[SevenNet-l3i5 (machine-learned potential)] Sc2AgGa2 (#127): volume = 19.3 Å³/atom
[SCAN] L12 TiAl3: volume = 15.4 Å³/atom
[PET-MAD-S 1.6 (machine-learned potential)] Hf4ZrTiN4O6 (#8): volume = 13.7 Å³/atom
[PET-MAD-S 1.6+D3(BJ) (machine-learned potential)] AgCuGa2Te3Se (#1), ordering with P1 symmetry, 50% of pairs unlike: volume = 27.2 Å³/atom
[DFT (PBEsol)] Ag8Cu (#12), +4.5% (100) biaxial strain: volume = 16.9 Å³/atom
[r2SCAN+rVV10] CSe2 (#60), P = 4 GPa: volume = 22.6 Å³/atom
[HSE06+D3] AlGa3TeSeS2 (#1), ordering with P1 symmetry, 50% of pairs unlike: volume = 25.1 Å³/atom
[r2SCAN meta-GGA] AgSnTlS3 (#63), -0.8% (001) biaxial strain: volume = 23.8 Å³/atom
[DFT (PBEsol)] chalcopyrite AgAlSe2, +1% (001) biaxial strain: volume = 24.2 Å³/atom; vs experiment: unstrained AgAlSe2 (I-42d): volume = 23.83 Å³/atom (diffraction)
[DFT (PBEsol)] ZrTa2C3 (#139), uniaxially strained by -2.4% along [100]: volume = 11.3 Å³/atom
[DFT (PBEsol)] Zr2FeIr2CoAl2 (#115): volume = 14.6 Å³/atom
[PET-MAD-S 1.6 (machine-learned potential)] ZnP2 (#33), P = 5 GPa: volume = 18.5 Å³/atom; vs experiment: ZnP2 (P41212) at ambient pressure: volume = 19.99 Å³/atom (diffraction)
[PET-MAD-S 1.6 (machine-learned potential)] U4B3C5 (#25), uniaxially strained by +3.6% along [100]: volume = 11.6 Å³/atom
[r2SCAN meta-GGA] PtPd3Te2Se6 (P1): volume = 21.8 Å³/atom
[DFT (PBEsol)] NbW2Al (#141): volume = 15.9 Å³/atom
[PET-MAD-S 1.6 (machine-learned potential)] In3Ga3PSb5 (#25), -2.4% (001) biaxial strain: volume = 24.4 Å³/atom
[DFT (PBEsol)] Sn3Si6C (#44): volume = 21.5 Å³/atom
[DFT (PBEsol)] Ba2CuAg3O4 (#12), -1.2% (001) biaxial strain: volume = 17.3 Å³/atom
[PET-MAD-S 1.6 (machine-learned potential)] orthorhombic AgCNS (Pnnm), +2% uniaxial strain along [001]: volume = 20.4 Å³/atom; vs experiment: unstrained AgCNS (Pnnm): volume = 20.16 Å³/atom (diffraction)
[GFN1-xTB (tight binding)] C3Si7 (Cm): volume = 14.9 Å³/atom
[DFT-LDA] MgZrO3 (#99): volume = 13.5 Å³/atom
[PET-MAD-S 1.6 (machine-learned potential)] CaPdO3 (P63/mmc), at 12 GPa: volume = 11.4 Å³/atom
[AM05] RbMg2Zn2As3 (#115): volume = 23.9 Å³/atom
[DFT (PBEsol)] Zr3ScS4 (Pm-3m): volume = 17.1 Å³/atom